Computed values

[DFT (PBE)] LiBaLaTeO6 (F-43m): formation energy = -2.23 eV per atom
[GLLB-SC] Hf₂SnS₃Se₃, freestanding sheet: mean electron effective mass = 0.39 electron masses
[DFT (PBEsol)] MgSiP₂ (Pna2₁) (remark: without LO-TO splitting): highest zone-center phonon frequency = 493 cm⁻¹
[PET-MAD-S 1.6 (machine-learned potential)] ordered Ta₀.₅Nb₀.₅SbO₅ (Pm), -1.2% biaxial strain in the (001) plane: energy relative to the unstrained cell = 4.249 meV/atom, mean in-plane stress, positive in tension = -3.935 GPa
[HSE06 hybrid DFT] ordered Hg₀.₅Cd₀.₅Se₀.₅Te₀.₅ (Pmm2), -4.5% biaxial strain in the (010) plane: calculated smallest direct gap = 0.459 eV
[DFT (PBEsol)] ordered CoAl₀.₅Ga₀.₅ (Fm3̄m), on the lattice of Co2MnGa: net magnetic moment = 0.00 μB per atom
[DFT (PBEsol)] CsTiBr₃ (P6₃/mmc), +3% biaxial strain in the (0001) plane (remark: doubtful: the k-mesh, or the interpolation on it, may be too coarse): net magnetic moment = 0.28 μB per atom
[DFT (PBE)] LaTaO₄ (P4̄m2) (remark: without LO-TO splitting): highest zone-center phonon frequency = 626 cm⁻¹ [lab value: LaTaO4 (P21/c): highest zone-centre phonon = 832 cm⁻¹ (polycrystal, 97.5% dense, infrared reflectivity fit)]
[PBE+D3(BJ)] AuBr (P4₂/ncm): lowest optical phonon at the zone centre (negative if imaginary) = 21.17 cm⁻¹
[DFT (PBE)] HfSiO₄ (Cmmm), +1.2% biaxial strain in the (001) plane (remark: without LO-TO splitting): highest zone-center phonon frequency = 805 cm⁻¹ [lab value: unstrained HfSiO4 (I41/amd): highest zone-centre phonon = 1018 cm⁻¹ (Raman spectroscopy)]
[optB88-vdW] rhombohedral Sb (R-3m): volume = 33.0 Å³ per atom [lab value: volume = 30.20 Å³/atom (diffraction)]
[DFT (PBE)] SiC (C2/m) (remark: doubtful: it includes the strain energy of another functional's geometry): formation energy = 0.44 eV per atom [lab value: SiC (phase not stated): formation enthalpy = -65.3 kJ/mol, or -0.338 eV/atom (298 K, marked uncertain)]
[MACE-MPA-0+D3(BJ) (machine-learned potential)] BaTiO₂S (Pmm2): formation energy = -2.69 eV per atom
[HSE06@PBE] SiO2 (Pna21): calculated smallest direct gap = 7.444 eV [lab value: SiO2 (P42/mnm): optical gap = 8.75 eV (single crystal, 290 K, optical absorption threshold)]
[optB88-vdW] NbSe₂ (R3m), at 8 GPa: volume = 20.0 Å³ per atom [lab value: NbSe2 (R3m) at ambient pressure: volume = 21.62 Å³/atom (diffraction)]
[r2SCAN meta-GGA] C (Fd-3m): bulk modulus = 456 GPa [lab value: bulk modulus = 443 GPa (diamond, polycrystal, CVD diamond)]
[PET-MAD-S 1.6 (machine-learned potential)] Ga₅N₄As (I4̄m2): volume = 13.2 Å³ per atom
[DFT (PBEsol)] Nb₂CN (Imm2), +1.5% biaxial strain in the (001) plane: density of states within about 0.2 eV of the Fermi level = 0.519 states/eV per atom, mean Fermi velocity = 3.396 10⁵ m/s, energy relative to the unstrained cell = 10.30 meV/atom, mean in-plane stress, positive in tension = 9.923 GPa
[DFT (PBEsol)] Ba₄Zr₃SnO₁₂ (P4/mmm): elastic constant C33 = 315.7 GPa, elastic constant C44 = 87.05 GPa, Poisson's ratio (Hill average) = 0.247, longitudinal speed of sound in a polycrystal = 6.675 km/s, transverse speed of sound in a polycrystal = 3.867 km/s, elastic Debye temperature = 524.5 K
[r2SCAN meta-GGA] PtPdFe2 (P4mm): density of states within about 0.2 eV of the Fermi level = 0.539 states/eV per atom, mean Fermi velocity = 4.667 10⁵ m/s, spin polarisation near the Fermi level = -42.99 %, largest spin moment on one atom = 3.154 μB
[DFT (PBEsol)] YGaAl6N8 (Pm): density = 3.939 g/cm³, mean distance to the nearest neighbour = 1.911 Å, lattice constant a = 5.548 Å, lattice constant b = 3.192 Å, lattice constant c = 10.29 Å, β of the conventional cell = 90.16 °
[r2SCAN+D3(BJ)] B1 ErAs: density of states within about 0.2 eV of the Fermi level = 3.493 states/eV per atom, mean Fermi velocity = 0.561 10⁵ m/s, spin polarisation near the Fermi level = -95.90 %, largest spin moment on one atom = 2.747 μB
[DFT-LDA] Zr₄CN₃ (Cmmm), +2% uniaxial strain along [001], other dimensions held: density of states within about 0.2 eV of the Fermi level = 0.280 states/eV per atom, energy relative to the unstrained cell = 6.995 meV/atom, uniaxial stress, positive in tension = 9.438 GPa
[DFT (PBE)] ordered In₀.₅Ga₀.₅P₀.₅Sb₀.₅ (P3m1), -2.4% biaxial strain in the (0001) plane: lattice constant a = 4.187 Å, lattice constant c = 7.139 Å, density = 5.168 g/cm³, mean distance to the nearest neighbour = 2.493 Å, shortest distance from Sb to its first shell of neighbours = 2.619 Å, longest distance from Sb to its first shell of neighbours = 2.859 Å